First-principles data

formula & space group & system & theory & remark & result & expt. \\
\hline
W$_2$Se$_3$Te & Imm2 & -1.5% biaxial strain in the (010) plane, other dimensions held & PBE+D3(BJ) & doubtful & hole effective mass (harmonic mean over directions) 0.730 m_e & - \\
ZrGeSiO$_6$ & P2 & - & rSCAN & doubtful & hole effective mass (harmonic mean over directions) 2.596 m_e & - \\
Al$_2$InGaO$_6$ & R3 & at 4 GPa & GGA-PBEsol & doubtful & hole effective mass (harmonic mean over directions) 1.801 m_e & - \\
NaLaTi$_2$O$_6$ & Pmm2 & at 7.5 GPa & LDA & doubtful & hole effective mass (harmonic mean over directions) 1.176 m_e & - \\
La$_3$Ge$_2$N$_3$O$_4$ & I-4m2 & - & r²SCAN+D3(BJ) & - & hole effective mass (harmonic mean over directions) 1.078 m_e & - \\
Al3BiO6 & #6 & - & rSCAN & doubtful & hole effective mass (harmonic mean over directions) 3.240 m_e & - \\
ScPb$_2$NbO$_6$ & Amm2 & - & r²SCAN & - & hole effective mass (harmonic mean over directions) 0.654 m_e & - \\
ScAgS$_2$ & R3m & - & LDA & - & hole effective mass (harmonic mean over directions) 0.410 m_e & - \\
GaAl$_4$As$_5$ & I-4 & on the lattice of GaAl4P5 & AM05 & - & hole effective mass (harmonic mean over directions) 0.244 m_e & - \\
vacancy-ordered double perovskite Cs$_2$TeCl$_6$ & Fm-3m & +2% biaxial strain in the (001) plane & GLLB-SC & doubtful & hole effective mass (harmonic mean over directions) 2.563 m_e & - \\
brannerite-type CdV$_2$O$_6$ & - & +2% biaxial strain in the (010) plane & AM05 & - & hole effective mass (harmonic mean over directions) 1.194 m_e; E$_{strain}$ 3.580 meV atom⁻¹; half-trace of the in-plane stress tensor (compression negative) 2.192 GPa & - \\
Ga$_2$AlBAs$_4$ & Pm & +0.75% uniaxial strain along [100] & revPBE+D3(BJ) & - & hole effective mass (harmonic mean over directions) 0.118 m_e & - \\
InI & Cmcm & -1.6% uniaxial strain along [010] & GGA-PBEsol & doubtful & hole effective mass (harmonic mean over directions) 0.185 m_e & - \\
CaZnTi$_2$O$_6$ & P4/mmm & - & GGA-PBE & doubtful & hole effective mass (harmonic mean over directions) 1.441 m_e & - \\
SnO$_2$ & P6$_2$22 & - & WC & doubtful & hole effective mass (harmonic mean over directions) 6.625 m_e & - \\
BaCaHf$_2$O$_6$ & Amm2 & - & GGA-PBE & doubtful & hole effective mass (harmonic mean over directions) 2.094 m_e & - \\
CeGeO4 & I41/a & - & GGA-PBEsol & doubtful & hole effective mass (harmonic mean over directions) 2.534 m_e & - \\
cubic CsPbBr$_3$ & - & -0.8% uniaxial strain along [111] & GGA-PBEsol & - & hole effective mass (harmonic mean over directions) 0.132 m_e; E$_{strain}$ 0.097 meV atom⁻¹; σ (uniaxial, tension positive) -0.092 GPa & unstrained CsPbBr3 (Pnma): hole mass 0.24 m_e (single crystal, angle-resolved photoelectron spectroscopy) \\
cubic BaCl2 & Fm-3m & -1.5% uniaxial strain along [001] & GGA-PBE & - & hole effective mass (harmonic mean over directions) 1.213 m_e; E$_{strain}$ 1.079 meV atom⁻¹; σ (uniaxial, tension positive) -0.637 GPa & - \\
GeSi$_5$N$_8$ & Pm & +2% uniaxial strain along [100] & GGA-PBE & - & hole effective mass (harmonic mean over directions) 1.136 m_e; E$_{strain}$ 3.706 meV atom⁻¹; σ (uniaxial, tension positive) 5.626 GPa & - \\
Ti$_3$Pt$_3$Ge$_2$Si & C222 & - & r²SCAN & - & hole effective mass (harmonic mean over directions) 0.636 m_e & - \\
SnSi3O8 & C2 & - & GGA-PBE & - & hole effective mass (harmonic mean over directions) 3.766 m_e & - \\
La$_2$PbS$_4$ & I-42d & -2.4% biaxial strain in the (110) plane & SCAN & - & hole effective mass (harmonic mean over directions) 0.780 m_e & - \\
W3MoS4Se4 & P3m1 & -2% biaxial strain in the (0001) plane & GGA-PBEsol & - & hole effective mass (harmonic mean over directions) 0.899 m_e & - \\